Calculated properties

formula; space group; system; method; remark; result; measured
magnesium metasilicate ilmenite; -; -3% biaxial strain in the (11-20) plane; rigid-ion Morse (force field); -; volume 8.9 Å³/atom; unstrained MgSiO3 (R-3): volume 8.75 Å³/atom (diffraction)
krypton (Kr); Fm-3m; at 4 GPa; PBEsol0; -; computed smallest direct gap 9.477 eV; Kr (solid, Fm-3m) at ambient pressure: band gap 11.6 eV (single crystal)
C6H2B2Cl2S4; P-1; at 2 GPa; rVV10; doubtful; mean electron mass 2.84 m_e; -
InGa3BP5; R3m; -2.25% biaxial strain in the (11-20) plane; GGA-PBEsol; -; "energy relative to the unstrained cell 11.72 meV/atom; mean in-plane stress, positive in tension -4.337 GPa"; -
Cu2MgSiTe4; I-42m; -; PET-OMat-S+D3(BJ) (machine-learned potential); -; lowest optical phonon at the zone centre (negative if imaginary) 37.93 cm⁻¹; -
iron palladium (FePd); R-3m; -; RPA@PBEsol; doubtful: it includes the strain energy of another functional's geometry; energy of formation -0.11 eV/atom; -
InPd3Y2; P4/mmm; -; GGA-PBEsol; -; bulk modulus 109 GPa; -
4H-Ag; P63/mmc; -1% uniaxial strain along [0001]; mBEEF; doubtful: the k-mesh, or the interpolation on it, may be too coarse; "energy relative to the unstrained cell 0.459 meV/atom; uniaxial stress, positive in tension -0.960 GPa"; -
CuInNi; Imma; at 4.5 GPa; GGA-PBEsol; -; computed band gap 0.00 eV; -
Al4AsIn2N5; P3m1; -; PET-OMat-S (machine-learned potential); -; lowest optical phonon at the zone centre (negative if imaginary) 40.44 cm⁻¹; -
Ni2Sc7Te2; Imm2; -; r2SCAN+rVV10; -; energy of formation -0.72 eV/atom; -
nickel tungstate (NiWO4); P2/c; +4.5% uniaxial strain along [010]; r²SCAN; doubtful; hole mass (harmonic mean over directions) 1.083 m_e; -
ZnSiO3; R32; -; GGA-PBEsol; -; "lattice constant a 4.916 Å; lattice constant c 12.77 Å; density 5.271 g/cm³; mean distance to the nearest neighbour 1.838 Å; shortest distance from O to its first shell of neighbours 1.789 Å; longest distance from O to its first shell of neighbours 1.946 Å"; ZnSiO3 (amorphous): density 3.86 g/cm³ (glass)
Ti3C2Si; P63/mmc; +1.5% shear strain between [11-20] and [0001]; HSE; -; density of states within about 0.4 eV of the Fermi level 0.255 states/eV per atom; -
Cl6CuNa2Sn; R3; -; PET-OMat-S (machine-learned potential); -; "elastic constant C44 6.79 GPa; Poisson's ratio (Hill average) 0.396; longitudinal speed of sound in a polycrystal 3.621 km/s; transverse speed of sound in a polycrystal 1.503 km/s; elastic Debye temperature 173.7 K"; -
ordered Mg0.2Zn0.8S0.6Se0.4; R3m; -; GGA-PBEsol; -; mean electron mass 0.15 m_e; -